With r2SCAN meta-GGA, we obtain for AlB$_{4}$N$_{5}$ in R3m, #160 (remark: without LO-TO splitting) a highest zone-center phonon frequency of 1266 cm⁻¹.
With HSE06 hybrid DFT, we obtain for Zn$_{5}$S$_{2}$SeTe$_{2}$ in R3m, #160 (ε_[1$\bar{1}$00] = +1%, uniaxial) (remark: without LO-TO splitting) a highest zone-center phonon frequency of 325 cm⁻¹.
With BLYP, we obtain for TaCo2Al in Fm-3m (remark: without LO-TO splitting) a highest zone-center phonon frequency of 277 cm⁻¹.
With HSE06 hybrid DFT, we obtain for CdBe$_{2}$STe$_{2}$ in C222, #21 (remark: without LO-TO splitting) a highest zone-center phonon frequency of 491 cm⁻¹.
Calculations on Zr3S2Se4 in P-3m1 (on the lattice of Pt3S2Se4) with HSE06+D3(BJ) (remark: doubtful: it relaxed to a cell whose proportions differ from the given one's by over 8%; without LO-TO splitting) yield a highest zone-center phonon frequency of 383 cm⁻¹.
Calculations on TiSi$_{2}$C$_{3}$ in P3m1, #156 with PET-OMat-S (machine-learned potential) (remark: without LO-TO splitting) yield a highest zone-center phonon frequency of 794 cm⁻¹.
Calculations on SrSnSeO$_{6}$ in P312, #149 (lattice parameters set to SrSnTeO$_{6}$ values) with vdW-DF2 (remark: without LO-TO splitting) yield a highest zone-center phonon frequency of 576 cm⁻¹.
Calculations on LaSbS2F2 in Pmn21 (+1.5% biaxial strain in the (001) plane) with DFT (PBEsol) (remark: without LO-TO splitting) yield a highest zone-center phonon frequency of 363 cm⁻¹.
With DFT (PBEsol), we obtain for MgTa$_{2}$Zr in P4mm, #99 (remark: without LO-TO splitting) a highest zone-center phonon frequency of 234 cm⁻¹.
With DFT (PBEsol), we obtain for LiInSb in P$\bar{3}$m1, #164 (remark: without LO-TO splitting) a highest zone-center phonon frequency of 306 cm⁻¹.
Calculations on zircon-type GdVO$_{4}$ with DFT (PBEsol) (remark: without LO-TO splitting) yield a highest zone-center phonon frequency of 889 cm⁻¹. In the lab, GdVO4 (I41/amd) shows a highest zone-centre phonon of 884 cm⁻¹ (Raman).
Calculations on Pt$_{3}$Cu$_{2}$ in R$\bar{3}$m, #166 (at 16 gigapascals) with PET-OMat-S (machine-learned potential) (remark: without LO-TO splitting) yield a highest zone-center phonon frequency of 278 cm⁻¹.
Calculations on CuC$_{2}$N$_{3}$ in Cmcm, #63 (ε$_{biax}$ = +1% in the (001) plane) with HSE06+D3 (remark: without LO-TO splitting) yield a highest zone-center phonon frequency of 2493 cm⁻¹. As measured, unstrained CuC2N3 (Cmcm) has a highest zone-centre phonon of 2294 cm⁻¹ (powder, Raman and infrared spectroscopy).
Calculations on alpha-As$_{2}$Te$_{3}$ with rVV10 (remark: without LO-TO splitting) yield a highest zone-center phonon frequency of 181 cm⁻¹. Experiment gives it a highest zone-centre phonon of 200 cm⁻¹ (alpha, monoclinic, powder, 300 K, Raman spectroscopy).
Calculations on CsLuO2 in P63/mmc with r²SCAN+D3(BJ)-ATM (remark: without LO-TO splitting) yield a highest zone-center phonon frequency of 488 cm⁻¹.
Calculations on AgInTe$_{2}$O$_{8}$ in C2/m, #12 (ε$_{biax}$ = -1.5% in the (001) plane) with PET-MAD-S 1.6 (machine-learned potential) (remark: without LO-TO splitting) yield a highest zone-center phonon frequency of 831 cm⁻¹.
Calculations on TaP in I4$_{1}$md, #109 (ε$_{biax}$ = -1.6% in the (001) plane) with DFT-LDA (remark: without LO-TO splitting) yield a highest zone-center phonon frequency of 418 cm⁻¹. When unstrained TaP (I41md) is measured, the highest zone-centre phonon is 411 cm⁻¹ (single crystal, Raman at room temperature).
With r²SCAN+D3(BJ), we obtain for BaBi$_{2}$O$_{4}$ in C2/m, #12 (ε$_{biax}$ = +2.4% in the (100) plane) (remark: without LO-TO splitting) a highest zone-center phonon frequency of 672 cm⁻¹.
With DFT (PBEsol), we obtain for BaCa$_{2}$Mg in Fm$\bar{3}$m, #225 (remark: without LO-TO splitting) a highest zone-center phonon frequency of 149 cm⁻¹.
Calculations on AuGeP$_{2}$ in I$\bar{4}$2d, #122 with MACE-MPA-0 (machine-learned potential) (remark: without LO-TO splitting) yield a highest zone-center phonon frequency of 262 cm⁻¹.
Calculations on Ga$_{3}$Al$_{2}$AsSb$_{4}$ in R3m, #160 (ε_[0001] = -1.6%, uniaxial) with r2SCAN meta-GGA (remark: without LO-TO splitting) yield a highest zone-center phonon frequency of 338 cm⁻¹.
Calculations on zincblende InN with vdW-DF3-opt2 (remark: without LO-TO splitting) yield a highest zone-center phonon frequency of 444 cm⁻¹. In experiments on InN (F-43m), the highest zone-centre phonon is 457 cm⁻¹ (film, Raman scattering).
Calculations on NbV$_{2}$Si$_{6}$ in C222, #21 with DFT (PBEsol) (remark: without LO-TO splitting) yield a highest zone-center phonon frequency of 434 cm⁻¹.
Calculations on Al$_{4}$AsBi$_{3}$ in P$\bar{4}$3m, #215 with r2SCAN meta-GGA (remark: without LO-TO splitting) yield a highest zone-center phonon frequency of 337 cm⁻¹.